Computed values

Task: estimate the PBEsol result for AlBN2 [P-4m2] (+1.5% biaxial strain in the (110) plane) (remark: without LO-TO splitting).
Answer: maximum zone-center phonon frequency (no LO-TO splitting) 927 cm^-1

Task: estimate the GAM result for Cd2HgZnTe4 [P-4m2] (remark: without LO-TO splitting).
Answer: maximum zone-center phonon frequency (no LO-TO splitting) 149 cm^-1

Q: What does PBEsol give for orthorhombic GeMg<sub>2</sub>O<sub>4</sub> [Cmc2<sub>1</sub>] (at the lattice parameters of Mg<sub>2</sub>SiO<sub>4</sub>) (remark: without LO-TO splitting)?
A: The maximum zone-center phonon frequency (no LO-TO splitting) is 795 cm^-1.
In experiments on unstrained GeMg2O4 (Fd-3m), the highest zone-centre phonon is 777 cm⁻¹ (powder, Raman).

Task: estimate the PBEsol+D3 result for trigonal AsGeRb [P3m1].
Answer: volume per atom 28 Å^3/atom

Task: estimate the r2SCAN result for tetragonal ordered Cd<sub>0.5</sub>Zn<sub>0.5</sub>Te [P-4m2].
Answer: volume per atom 32 Å^3/atom

Q: What does PBEsol give for modified spinel Mg<sub>2</sub>O<sub>4</sub>Si?
A: The volume per atom is 10 Å^3/atom.
In the lab, it shows a volume of 9.63 Å³/atom (diffraction).

Task: estimate the SevenNet-l3i5+D3(BJ) (machine-learned potential) result for monoclinic CuSScTe [C2/m].
Answer: bulk elastic modulus 56 GPa

Q: What does rVV10 give for rhombohedral GeS<sub>4</sub>Sc<sub>2</sub> [R3m] (remark: doubtful: the gap is so narrow that the bands may be inverted)?
A: The conduction-band effective mass is 0.76 m₀.

Q: What does HSE06 give for tetragonal InTi<sub>2</sub>W [P4/mmm] ([110] axis strained uniaxially by +2%)?
A: The volume per atom is 17 Å^3/atom.

Task: estimate the r2SCAN result for tetragonal NbPd [P4/mmm].
Answer: volume per atom 16 Å^3/atom

Task: estimate the r2SCAN result for tetragonal La<sub>2</sub>O<sub>2</sub>PSbZn<sub>2</sub> [P4mm].
Answer: cell parameter a 4.125 Å, c-axis lattice parameter 9.294 Å, crystallographic density D<sub>x</sub> 6.230 g/cm³, mean NN distance 2.469 Å, distance from lanthanum to the closest atom in its first coordination shell 2.382 Å and maximum first-shell bond length around lanthanum 2.392 Å

Task: estimate the HSE06+D3 result for hexagonal BrHIY [P6<sub>3</sub>mc] (at 3 GPa).
Answer: cell parameter a 3.827 Å, c-axis lattice parameter 14.03 Å, crystallographic density D<sub>x</sub> 5.536 g/cm³, mean NN distance 2.585 Å, distance from iodine to the closest atom in its first coordination shell 3.033 Å and maximum first-shell bond length around iodine 3.057 Å

Task: estimate the HSE06 result for trigonal AlAs<sub>3</sub>Ga<sub>2</sub> [P3m1].
Answer: cell parameter a 4.008 Å, c-axis lattice parameter 19.79 Å, crystallographic density D<sub>x</sub> 4.717 g/cm³, mean NN distance 2.458 Å, distance from aluminum to the closest atom in its first coordination shell 2.455 Å and maximum first-shell bond length around aluminum 2.472 Å

Q: What does r2SCAN give for BaCa2I2Br4 [C2]?
A: The average high-frequency dielectric constant is 3.088 and the direction-averaged n(0) is 1.757.

Q: What does PBEsol give for orthorhombic Cu<sub>2</sub>Si<sub>2</sub>Sr [Fmmm]?
A: The c-axis lattice parameter is 9.832 Å, the crystallographic density D<sub>x</sub> is 5.330 g/cm³, the mean NN distance is 2.564 Å and the mean interatomic distance between strontium and its 16 nearest neighbouring atoms is 3.195 Å.

Task: estimate the mTASK result for 1T-PtS<sub>2</sub> (shear strain of +2.25% between the [1-100] and [0001] directions).
Answer: computed E<sub>g</sub> 1.2 eV
In the lab, unstrained PtS2 (P-3m1) shows a band gap of 0.95 eV (layer-type structure).

Q: What does LDA give for monoclinic AlCaNi<sub>3</sub>Zn [P2/m]?
A: The near-Fermi-level density of states (DOS, window half-width ≈ 0.2 eV) is 0.546 states/eV per atom.

Task: estimate the vdW-DF result for monoclinic HfPtSe<sub>8</sub>SnTi [P2/m].
Answer: near-Fermi-level density of states (DOS, window half-width ≈ 0.4 eV) 0.360 states/eV per atom

Q: What does PBEsol give for tetragonal BiTaTi<sub>2</sub> [P4/mmm]?
A: The volume per atom is 18 Å^3/atom.

Task: estimate the HSE06 result for monoclinic ordered Sc<sub>0.5</sub>Ga<sub>0.5</sub>N [P2/m] (+2.4% (100) biaxial strain).
Answer: computed E<sub>g</sub> 2.3 eV

Q: What does DD-PBE0 give for GaNbO4 [C2/m] (+1.5% biaxial strain in the (001) plane, other dimensions held)?
A: The computed E<sub>g</sub> is 5.7 eV.

Q: What does PBEsol give for trigonal BCTa<sub>2</sub> [P-3m1]?
A: The crystallographic density D<sub>x</sub> is 13.14 g/cm³, the mean NN distance is 2.292 Å, the cell parameter a is 3.149 Å, the c-axis lattice parameter is 11.32 Å and the mean distance between the boron site and the 6 closest atoms is 2.331 Å.

Task: estimate the HISS result for cubic MgRhScSn [F-43m].
Answer: bulk elastic modulus 100 GPa

Task: estimate the optB88-vdW result for monoclinic S<sub>4</sub>SnW [Cm].
Answer: formation energy from the elements -0.5 eV/atom

Q: What does r2SCAN+D3(BJ)-ATM give for hexagonal AsC<sub>2</sub>InMo<sub>4</sub> [P-6m2]?
A: The volume per atom is 14 Å^3/atom.

Task: estimate the MACE-MPA-0 (machine-learned potential) result for rhombohedral CaO<sub>6</sub>Sc<sub>2</sub>Ti [R3].
Answer: volume per atom 12 Å^3/atom

Q: What does B1WC give for wurtzite CdSe (+2% (10-10) biaxial strain)?
A: The computed E<sub>g</sub> is 1.3 eV.
As measured, unstrained CdSe (P63mc) has a band gap of 1.7 eV (bulk).

Task: estimate the r2SCAN result for rhombohedral RuTi<sub>4</sub> [R-3m].
Answer: volume per atom 16 Å^3/atom

Task: estimate the HSE06 result for trigonal ordered In<sub>0.5</sub>Al<sub>0.5</sub>P<sub>0.25</sub>As<sub>0.75</sub> [P3m1] (-1.2% (10-10) biaxial strain) (remark: without LO-TO splitting).
Answer: maximum zone-center phonon frequency (no LO-TO splitting) 440 cm^-1

Task: estimate the MACE-MPA-0 (machine-learned potential) result for NbPd2Al [P4/mmm].
Answer: min. optical phonon freq. at Γ (imag. as negative) 102.9 cm^-1

Task: estimate the r2SCAN+D3(BJ) result for trigonal RbSTl [P3m1].
Answer: static ε<sub>r</sub> 9

Task: estimate the AM05 result for L12 FePt<sub>3</sub> [Pm-3m] ([110] axis strained uniaxially by -1.5%) (remark: not the ground state).
Answer: near-Fermi-level density of states (DOS, window half-width ≈ 0.2 eV) 1.222 states/eV per atom, average band velocity magnitude at E<sub>F</sub> 2.927 10⁵ m/s, spin polarisation near the Fermi level -43.98 % and highest spin moment of any atom 3.219 μ_B
Experiment gives unstrained FePt3 (Cu3Au type, Pm-3m) an ordered moment of 3.3 μB (for Fe, 0 K, saturation moment).